Calculated properties

We ran r2SCAN meta-GGA on a neutral Te vacancy (site 1 of 4) in ZrGeTe4 (Cmc21) (36-atom cell) and found that its calculated largest Eg near the Fermi energy is 0.755 eV and its calculated ε(lowest unoccupied) − ε(highest occupied) is 0.755 eV. As measured, ZrGeTe4 (Cmc21) has an optical gap of 0.5 eV (roughly, an indirect gap, at room temperature, from a Tauc plot, on bulk flakes).
We ran PBE+rVV10L on L21 Ni2MgSn (remark: doubtful: it includes the strain energy of another functional's geometry) and found that its formation energy is -0.29 eV atom⁻¹.
We ran revPBE on a (111)-oriented surface of CaCd3 (#221) (7.9 Å slab) and found that its DOS near EF (about ±0.2 eV) is 0.611 states/eV per atom.
When a Ca atom occupying a Li lattice site in LiSr2CoN2 (#136) (1/4 substitution) is calculated with DFT (PBE) (remark: doubtful: the moment doesn't fit the electron count, so bands are partly filled on this k-mesh), the cell spin magnetic moment is 7.222 Bohr magnetons and the maximum spin magnetic moment on a single atom is 1.506 Bohr magnetons.